Computed values

In the lab, unstrained Cu2CdGeSe4 (I-42m) shows a band gap of 1.29 eV (300 K). Within GW (G₀W₀@r2SCAN), stannite Cu2CdGeSe4 (space group I-42m) (-1.2% biaxial strain in the (001) plane) is found to have a calculated smallest direct gap of 0.350 eV.
Al<sub>7</sub>As<sub>5</sub>Sb<sub>2</sub> (space group R3m) (at 1.5 GPa) was studied in DFT-HSE06, where its calculated smallest direct gap equals 1.524 eV.
Rb<sub>2</sub>NaRhI<sub>4</sub>Br<sub>2</sub> (space group C2/m) (at 2 GPa) was studied in HISS, where its calculated smallest direct gap equals 2.607 eV.
Experimentally, AgGaS2 (I-42d) has a band gap of 2.73 eV (direct). chalcopyrite silver gallium sulfide (space group I-42d) was studied in r2SCAN+rVV10, where its calculated smallest direct gap equals 1.485 eV.
Ba<sub>3</sub>SrNb<sub>2</sub>O<sub>9</sub> (space group P-3m1) (-4.5% (10-10) biaxial strain, out-of-plane dimension fixed) was studied in DFT (LDA), where its calculated smallest direct gap equals 3.074 eV.
Within B3LYP, Li<sub>3</sub>F<sub>2</sub>Cl (space group P-3m1) is found to have a calculated smallest direct gap of 6.405 eV.
Within DFT-HSE06, MgNaN (space group Ama2) is found to have a calculated smallest direct gap of 0.440 eV.
In experiments on unstrained CeO2 (cubic fluorite, Fm-3m), the smallest direct gap is 3.27 eV (powder, UV-vis absorption). ceria (CeO<sub>2</sub>) (space group Fm-3m) (+4.5% [001]/[110] shear strain) was studied in TASK, where its calculated smallest direct gap equals 2.509 eV.
Within B3LYP, SnHgS<sub>2</sub> (space group P3m1) (+1.5% [11-20] uniaxial strain) is found to have a calculated smallest direct gap of 1.785 eV.
Pb<sub>3</sub>Sc<sub>4</sub>O<sub>9</sub> (space group R-3) was studied in DFT-PBEsol, where its calculated smallest direct gap equals 2.374 eV.
Pb<sub>2</sub>Sn<sub>2</sub>ZnTe<sub>5</sub> (space group P3m1) was studied in r2SCANh, where its calculated smallest direct gap equals 1.179 eV.
calcium sulfate (space group I4<sub>1</sub>/amd) was studied in AM05, where its calculated smallest direct gap equals 6.026 eV.
Within evGW0@PBEsol, YAuTe2 (space group R-3m) is found to have a calculated smallest direct gap of 2.275 eV.
Pb4CaTe5 (space group I4/mmm) was studied in DFT (LDA), where its calculated smallest direct gap equals 0.978 eV.
Within DFT-HSE06, CdMg4S4Se (space group I-4m2) (-4.5% biaxial strain in the (110) plane, other dimensions held) is found to have a calculated smallest direct gap of 3.930 eV.
Within DFT-HSE06, CsRbCaCl<sub>4</sub> (space group I4mm) (biaxially strained by +2.4% in the (001) plane) is found to have a calculated smallest direct gap of 6.323 eV.